Calculations on Ag₃NaO₂ (Ibam, orthorhombic) with r²SCAN yield a r2SCAN gap without the coupling of 0.94 eV. Calculations on BiMg₂O₆Y (R3, rhombohedral) with r²SCAN yield a r2SCAN gap without the coupling of 2.36 eV. Calculations on F₄LiSnTl (P2₁/m, monoclinic) with r²SCAN yield a r2SCAN gap without the coupling of 3.16 eV. With r²SCAN, we obtain for BrCl₅Cs₂Pd (I4mm, tetragonal) a r2SCAN gap without the coupling of 1.20 eV. With r²SCAN, we obtain for CsLaO₂ (P6₃/mmc, hexagonal) a r2SCAN gap without the coupling of 3.36 eV. With r²SCAN, we obtain for Cl₄KNaZn (P2₁/m, monoclinic) a r2SCAN gap without the coupling of 5.21 eV. With r²SCAN, we obtain for V₂O₅ (divanadium pentoxide) (Pnma, orthorhombic) a r2SCAN gap without the coupling of 2.90 eV. Experiment gives V2O5 (Pmmn) a band gap of 2.2 eV. Calculations on H₄Na₂O₆Po (C2/c, monoclinic) with r²SCAN yield a r2SCAN gap without the coupling of 2.07 eV. With r²SCAN, we obtain for RbSnS4 (P21/c) a r2SCAN gap without the coupling of 1.77 eV. In the lab, RbSnS4 (α, monoclinic) shows a band gap of 2.22 eV. Calculations on Ca₂O₇Te₂ (Cm, monoclinic) with r²SCAN yield a r2SCAN gap without the coupling of 3.41 eV. Calculations on Ca3BiP (Pnma) with r²SCAN yield a r2SCAN gap without the coupling of 1.41 eV. With r²SCAN, we obtain for LaSe₄SiTl (P2₁, monoclinic) a r2SCAN gap without the coupling of 2.36 eV. With r²SCAN, we obtain for RbBa2BiO (P4/mmm) a r2SCAN gap without the coupling of 0.35 eV. With r²SCAN, we obtain for RbSn2Br5 (I4/mcm) a r2SCAN gap without the coupling of 2.56 eV. Measurements on it find a band gap of 3.08 eV (powder, diffuse reflectance). With r²SCAN, we obtain for KO₆PaW (Imma, orthorhombic) a r2SCAN gap without the coupling of 2.46 eV. With r²SCAN, we obtain for K₂SiS₃ (potassium metathiosilicate) (C2/m, monoclinic) a r2SCAN gap without the coupling of 3.11 eV. With r²SCAN, we obtain for Cs₂GeS₃ (C2/m, monoclinic) a r2SCAN gap without the coupling of 2.83 eV. With r²SCAN, we obtain for perovskite bismuth indate (Pna2₁, orthorhombic) a r2SCAN gap without the coupling of 3.47 eV. Calculations on Br₄NaRb₂Tl (P2/m, monoclinic) with r²SCAN yield a r2SCAN gap without the coupling of 3.90 eV. Calculations on Ba4SrF10 (I4/m) with r²SCAN yield a r2SCAN gap without the coupling of 7.39 eV. With r²SCAN, we obtain for ordered Rb₀.₅K₀.₅ClF₄ (I4̄, tetragonal) a r2SCAN gap without the coupling of 3.86 eV. With r²SCAN, we obtain for CdIn4P4S (R3m) a r2SCAN gap without the coupling of 0.96 eV. With r²SCAN, we obtain for Ag₂KPS₄ (I4̄2m, tetragonal) a r2SCAN gap without the coupling of 1.61 eV. Measurements on Ag2KPS4 (I-42m) find a band gap of 2.92 eV (powder, optical absorption edge). With r²SCAN, we obtain for AgCaFTe (P4/nmm, tetragonal) a r2SCAN gap without the coupling of 1.84 eV. Calculations on AsBaCaCl (R3m, rhombohedral) with r²SCAN yield a r2SCAN gap without the coupling of 1.47 eV. Calculations on SrCdP2O7 (P21/c) with r²SCAN yield a r2SCAN gap without the coupling of 4.51 eV. Calculations on KNaPbS2 (C2/m) with r²SCAN yield a r2SCAN gap without the coupling of 1.97 eV. With r²SCAN, we obtain for B4O5F2 (C2/m) a r2SCAN gap without the coupling of 6.05 eV. With r²SCAN, we obtain for Suzuki-phase Br₈MgNa₆ a r2SCAN gap without the coupling of 5.12 eV. Calculations on BrCsHg₂ (P2₁/m, monoclinic) with r²SCAN yield a r2SCAN gap without the coupling of 1.45 eV. Calculations on RhF3 (C2/c) with r²SCAN yield a r2SCAN gap without the coupling of 0.61 eV. Calculations on AgLa₄LiO₈ (Cmmm, orthorhombic) with r²SCAN yield a r2SCAN gap without the coupling of 1.13 eV.